Simulation summary

anatase-type SnO2, Pd dopant on a Sn site (PdSn), site fraction 1/10 / HSE06@PBE / theoretical largest spacing between adjacent energy levels near the Fermi level 2.855 eV / theoretical energy gap between occupied and unoccupied states 2.855 eV; vs observed: undoped SnO2 (rutile, P42/mnm): band gap = 3.8 eV (powder, UV-vis-NIR diffuse reflectance)
InP, (110) surface slab, ~12 Å thick, outermost P replaced by As / GGA-PBE / E_vac − E_CBM 3.85 eV
AlAs (C2/m) / GGA-PBE / unit-cell parameter a 7.041 Å / lattice parameter b 4.068 Å / c-axis lattice parameter 7.226 Å / ρ 3.457 g/cc / average nearest-neighbor distance 2.499 Å / average bond length from As to its 4 closest atoms 2.500 Å; vs observed: AlAs (F-43m): density = 3.79 g/cm³ (298 K)
sinoite (Si2N2O), (010) surface plane, 11.1 Å slab / GGA-PBE / E_surf 2.00 J m-2
w-BN, (11-20) surface plane, 7.6 Å slab / HSE06@PBE / theoretical Eg^dir 5.738 eV; vs observed: BN (hexagonal (h-BN), P63/mmc): smallest direct gap = 6.4 eV (film, 300 K, photocurrent spectroscopy)
SnRbCsBr6 (F-43m), (110) surface plane, 15.7 Å slab / GGA-PBE / E_surf 0.07 J m-2
AlGaInAs3 (Imm2), (010) surface plane, 8.2 Å slab / PET-OMAD-S+D3(BJ) (machine-learned potential) / E_surf 0.89 J m-2
Nb2WRuN3 (Imm2), (100) surface, 6.3 Å film / GGA-PBEsol / electron work function 3.81 eV
ordered Mg0.25Zn0.75O (P3m1), (11-20) surface plane, 4.9 Å slab / PBEsol+D3(BJ) / valence band maximum below the vacuum level 5.91 eV
InTl (R-3m), (11-20) surface plane, 5.2 Å slab / LDA (VWN) / DOS near EF (about ±0.2 eV) 0.605 states/eV per atom
Sc4YN5 (I4/mmm), neutral vacant Y site (VY), supercell size: 50 atoms, reference: pure elements / LDA (remark: doubtful: it includes the strain energy of another functional's geometry) / formation energy 9.46 eV
CeTh2O6 (Immm), (001) surface plane, 17.5 Å slab / GGA-PBEsol / valence band maximum below the vacuum level 4.51 eV